Computed values

crystal & symmetry & system & lab value & theory & remark & result \\
\hline
scheelite-type LuVO4 & I41/a & C substituting for O, 1 in 16 & - & r2SCAN & - & cell spin magnetic moment 2 μB \\
MgN$_8$Sc$_6$Sn & No. 111 & neutral missing N atom (next to 3 Sc and 1 Sn), 32-atom simulation cell & - & r2SCAN+rVV10 & - & cell spin magnetic moment 1 μB; highest spin moment of any atom 0.102 μB \\
Co7Ni2 & P-31m & (11-20) surface, 8.5 Å film & - & r2SCAN & - & surface energy 2.6 J m⁻² \\
Mo$_3$S$_4$Se$_4$W & No. 44 & S-site As (next to 2 Mo and 1 W), doped with 12.5% arsenic & - & r2SCAN+rVV10 & - & lattice constant a 3.254 Å; b-axis length 25.51 Å; c lattice constant 5.630 Å; average distance from the dopant site to its 3 nearest neighbors 2.535 Å; lattice volume change on a per-atom basis -0.071 % \\
Y2RuFe3 & P63/mmc & - & - & PBEsol & - & lattice constant a 5.036 Å; c lattice constant 8.547 Å \\
N$_4$Nb$_2$TiZr & No. 156 & N-site O (next to 3 Nb and 3 Ti), on 1 of 16 sublattice sites & - & r2SCAN & - & ΔE$_{sub}$ -1.6 eV \\
Sc3AgIn2 & P4/mmm & (110) surface, 7.1 Å film & - & HISS & doubtful & DOS within ~0.2 eV of E$_F$ 0.538 states/eV per atom \\
Hf$_2$Se$_3$Te$_3$Ti & No. 156 & - & - & rVV10 & doubtful & DOS within ~0.4 eV of E$_F$ 0.317 states/eV per atom \\
Ni$_2$P$_3$Ti$_4$ & No. 38 & - & - & PBEsol & - & softest optical mode frequency at q = 0 (negative if unstable) 170.2 1/cm \\
orthorhombic perovskite strontium hafnate & No. 62 & Sr-site K, on 1 of 8 sublattice sites & SrHfO3 (Pnma): band gap = 6.1 eV (film, spectroscopic ellipsometry) & HSE06 & doubtful: the run may have ended in a false, metastable or unconverged electronic or spin state & calculated max. energy gap near E$_F$ 5.532 eV; calculated energy gap between occupied and unoccupied states 0.000 eV \\
GeHfNi & No. 186 & - & - & TM & doubtful: it includes the strain energy of another functional's geometry & E$_f$ -0.8 eV atom⁻¹ \\
GaO$_3$Si & No. 162 & - & - & MACE-MPA-0+D3(BJ) (machine-learned potential) & - & softest optical mode frequency at q = 0 (negative if unstable) 175.6 1/cm \\
Au4CuGa & - & (010) film, about 11 Å thick ({001} on the underlying tetragonal axes), with Pt for the outermost Au & - & HSEsol & doubtful & work function Φ 5.7 eV \\
Al$_2$Fe$_3$Si & No. 194 & - & - & MACE-MPA-0 (machine-learned potential) & without LO-TO splitting & ω$_{max}$(Γ) 395 1/cm \\
Hf5RhSb2 & I4/mcm & - & - & r2SCAN+SOC & - & DOS within ~0.4 eV of E$_F$ 0.886 states/eV per atom \\
rhombohedral KNbO3 & R3m & Mg substituting for Nb, 25% Mg & - & OFR2 & - & calculated max. energy gap near E$_F$ 2.180 eV; calculated energy gap between occupied and unoccupied states 0.414 eV \\
MgZnHg2STe3 & Pm & - & - & HSE06 & - & calculated E$_g$ 0.7 eV \\
CsTl2NbTe4 & I-42m & (100) surface, 20.5 Å film & - & HISS & - & CBM depth below vacuum 3.7 eV \\
LaO$_2$SbY & No. 107 & neutral missing Sb atom, 25-atom simulation cell & - & HSE06 & doubtful: the cell's symmetry or starting geometry may have kept it from a lower structure & DOS within ~0.4 eV of E$_F$ 0.202 states/eV per atom \\
Bi$_2$S$_2$Te & No. 160 & nanosheet, layer count 2 & - & LDA & - & calculated min. direct gap 0.453 eV \\
TiNbWCo$_9$ & No. 38 & - & - & HSE06 & - & DOS within ~0.4 eV of E$_F$ 0.369 states/eV per atom \\
Be$_{12}$W & No. 139 & neutral missing W atom, supercell of 52 atoms, under beryllium-rich conditions & - & revTPSS & doubtful: it includes the strain energy of another functional's geometry & defect formation enthalpy ΔH$_f$ 2.0 eV \\
H$_6$K$_2$Mn & No. 225 & - & - & PET-OMat-S (machine-learned potential) & without LO-TO splitting & ω$_{max}$(Γ) 1719 1/cm \\
LaCuO3 & R-3c & Pb substituting for Cu, 1 in 8 & - & BEEF-vdW & doubtful: it includes the strain energy of another functional's geometry & ΔE$_{sub}$ -0.1 eV \\
LaRu (11$\bar{2}$0) surface & No. 194 & 4.9 Å thin film & - & r2SCAN & - & work function Φ 2.1 eV \\
Mo$_2$S$_{10}$W$_3$ & No. 8 & nanosheet, 1-layer-thick film & - & LDA & - & ionization energy 5.9 eV \\
Nb$_3$Si$_2$ & No. 127 & Si-site Na, on 1 of 12 sublattice sites & - & r2SCAN & - & DOS within ~0.4 eV of E$_F$ 0.498 states/eV per atom \\
HfRu$_2$Si$_2$ & No. 139 & - & - & PET-OMAD-S (machine-learned potential) & - & E$_f$ -0.8 eV atom⁻¹ \\
copper(I) dicyanamide & No. 63 & C-site Al, on 1 of 12 sublattice sites & - & MS0 & - & cell spin magnetic moment 1 μB; highest spin moment of any atom 0.224 μB \\
AgCsS$_3$ (110) surface & No. 15 & 10.3 Å thin film & - & r2SCAN & doubtful: a label or description may not fit the structure that was computed & CBM depth below vacuum 3.1 eV \\
TiVC & I-4m2 & (100) surface, 4.1 Å film & - & HSE06 & - & ionization energy 3.6 eV \\
BaFeO$_6$Os & No. 149 & neutral Ar in an interstitial position, 27-atom simulation cell & - & PBEsol & doubtful & DOS within ~0.4 eV of E$_F$ 0.432 states/eV per atom; electron spin polarization in an energy window around E$_F$ -34.96 %; cell spin magnetic moment 4.209 μB; highest spin moment of any atom 3.536 μB \\